Simulation summary

## Pt2Cu4Al in C2/m
r²SCAN results
mean density of states in a window of roughly ±0.2 eV centred on EF: 0.325 states/eV per atom

## AgFeRh4Al2 in P4/mmm
GGA-PBEsol results
bulk modulus: 208 GPa

## SiH3BrClF in Pnma
HSE06+D3(BJ) results
calculated band gap: 3.72 eV

## C7H4BrNS in P21
MS1 results
remark: doubtful
directionally averaged hole effective mass (harmonic mean): 5.121 mₑ

## NaLiV2Se3S in C2/m, +3% biaxial strain in the (001) plane, other dimensions held
HSE results
calculated direct band gap: 0.651 eV
E_strained − E_unstrained: 15.44 meV/atom
direction-averaged in-plane stress σip (positive for tension): 4.511 GPa

## Hf3TiRh4Si4 in Pm
r²SCAN results
enthalpy of formation: -1.09 eV per atom

## CoMnO2F2 in Cmmm
rVV10 results
remark: not the ground state
calculated band gap: 0.00 eV

## SnSb2Te4 in R-3m, at 4.5 GPa
rev-vdW-DF2 results
volume per atom: 29.8 Å^3/atom
lab value: SnSb2Te4 (R-3m) at ambient pressure: volume = 31.94 Å³/atom (diffraction)

## monosilane in I-43m, biaxially strained by -2.4% in the (111) plane
r²SCAN+rVV10 results
E_strained − E_unstrained: 1.208 meV/atom
direction-averaged in-plane stress σip (positive for tension): -0.404 GPa

## CuMnPO5 in P-1
r²SCAN results
volume per atom: 11.1 Å^3/atom

## IrSi4O10 in P4/ncc
BEEF-vdW results
directionally averaged hole effective mass (harmonic mean): 3.356 mₑ
highest spin moment of any atom: 1.819 Bohr magnetons

## Lu2AuCu in Pmc21
BLYP results
remark: doubtful: it includes the strain energy of another functional's geometry
enthalpy of formation: -0.60 eV per atom

## LaPd4Zn in Cmmm
HSE results
remark: doubtful: it includes the strain energy of another functional's geometry
enthalpy of formation: -0.88 eV per atom

## Ta5VPtSb in Pmm2
r²SCAN+rVV10 results
mean density of states in a window of roughly ±0.2 eV centred on EF: 0.907 states/eV per atom
spin polarization near EF: 10.65 %
highest spin moment of any atom: 1.297 Bohr magnetons

## Mo3MnIr4 in Cmmm, using the V3MnIr4 cell parameters
r²SCAN results
mean density of states in a window of roughly ±0.2 eV centred on EF: 0.691 states/eV per atom
spin polarization near EF: -9.53 %
highest spin moment of any atom: 3.362 Bohr magnetons

## Ag4CuNiSn2 in Pm
LDA results
remark: doubtful: it includes the strain energy of another functional's geometry
enthalpy of formation: 0.04 eV per atom